{"formula": "Sr2PbRuO6", "sg": "P4/mmm", "xc": "SevenNet-0 (machine-learned potential)", "B0 [GPa]": 117}
{"formula": "Sn2Si3CGe4", "sg": "R3m, No. 160", "xc": "rev-vdW-DF2", "DOS near EF (about ±0.2 eV) [states/eV per atom]": 0.132}
{"formula": "SnSi3", "sg": "P-4m2", "case": "on the lattice of GeSi3", "xc": "PBEsol", "remark": "without LO-TO splitting", "highest Γ-point phonon frequency [1/cm]": 530}
{"formula": "bismuth cobalt aluminum oxide (Bi2CoAlO6)", "sg": "Pmm2, No. 25", "case": "-2.4% biaxial strain in the (001) plane, other dimensions held", "xc": "rev-vdW-DF2", "remark": "not the ground state", "highest spin moment of any atom [Bohr magnetons]": 2.816, "strain energy per atom [meV atom⁻¹]": 16.43, "mean biaxial stress (tension positive) [GPa]": -8.715}
{"formula": "bismuth niobium selenide (BiNbSe4)", "sg": "P2/m, No. 10", "case": "+4.5% biaxial strain in the (100) plane, other dimensions held", "xc": "PBE+D3(BJ)", "mean nearest-neighbor separation [angstrom]": 2.670, "shortest Nb nearest-neighbour distance [angstrom]": 2.589, "longest Nb–neighbour distance in the first coordination sphere [angstrom]": 2.664}
{"formula": "magnesium nickel phosphide (MgNi2P)", "sg": "Pnma, No. 62", "xc": "PBE", "ΔHf [eV atom⁻¹]": -0.57}
{"formula": "MnFePt6", "sg": "P4/mmm", "xc": "PBE", "magnetization M [Bohr magnetons per atom]": 1.07}
{"formula": "CaCdAsI", "sg": "P-6m2, No. 187", "xc": "PBEsol0", "calculated minimum direct band gap [eV]": 0.442}
{"formula": "indium gallium nitride (InGaN2)", "sg": "P3m1, No. 156", "xc": "LDA", "B0 [GPa]": 167}
{"formula": "CrBrCl", "sg": "P4/nmm, No. 129", "xc": "PBE", "calculated bandgap [eV]": 0.00}
{"formula": "Zr3SiO8", "sg": "Immm, No. 71", "case": "on the lattice of Sn3SiO8", "xc": "HSE06@PBE", "calculated bandgap [eV]": 4.52}
{"formula": "platinum cobalt silicide (PtCoSi4)", "sg": "R-3m, No. 166", "xc": "PBEsol", "DOS near EF (about ±0.2 eV) [states/eV per atom]": 0.185}
{"formula": "indium aluminum gallium arsenide (In2Al2GaAs5)", "sg": "C2, No. 5", "xc": "HSE06@PBE", "calculated minimum direct band gap [eV]": 1.438}
{"formula": "copper indium fluoride (CuInF4)", "sg": "C2/m, No. 12", "case": "-0.8% biaxial strain in the (001) plane", "xc": "PBE0", "remark": "doubtful: the step to a band edge, which was taken from another method's bands, may not hold here", "calculated bandgap [eV]": 1.30}
{"formula": "ZrN", "sg": "P63/mmc", "case": "+1.5% uniaxial strain along [11-20], other dimensions held", "xc": "PBEsol", "DOS near EF (about ±0.2 eV) [states/eV per atom]": 0.257}
{"formula": "K10N3I", "sg": "P-6m2, No. 187", "xc": "PBEsol", "atomic volume [Å^3/atom]": 36.2}
{"formula": "PbGeSiO6", "sg": "P2", "xc": "HSE06@PBE", "calculated minimum direct band gap [eV]": 3.366}
{"formula": "barium molybdenum chromium oxide (Ba2MoCrO6)", "sg": "I4/mmm, No. 139", "xc": "r2SCAN", "magnetization M [Bohr magnetons per atom]": 0.20}
{"formula": "intermetallic Au4In7Bi", "sg": "Amm2, No. 38", "case": "+2.4% biaxial strain in the (100) plane", "xc": "PBEsol", "DOS near EF (about ±0.4 eV) [states/eV per atom]": 0.372}
{"formula": "Zr3Hg", "sg": "Pm-3n", "xc": "LDA", "DOS near EF (about ±0.2 eV) [states/eV per atom]": 0.706}
{"formula": "3C-SiC", "sg": "F-43m", "case": "+1% uniaxial strain along [110]", "xc": "PET-MAD-S 1.6 (machine-learned potential)", "atomic volume [Å^3/atom]": 10.4, "measured": "unstrained SiC (F-43m): volume = 10.35 Å³/atom (diffraction)"}
{"formula": "hexagonal WN", "sg": "P-6m2, No. 187", "case": "at 8 GPa", "xc": "PBEsol", "calculated bandgap [eV]": 0.00}
{"formula": "MgZnO2", "sg": "P3m1", "case": "+3% biaxial strain in the (0001) plane", "xc": "PET-OMat-S (machine-learned potential)", "strain energy per atom [meV atom⁻¹]": 11.95, "mean biaxial stress (tension positive) [GPa]": 4.788}
{"formula": "Cu2CdSnO4", "sg": "P312", "xc": "LDA", "calculated bandgap [eV]": 0.00}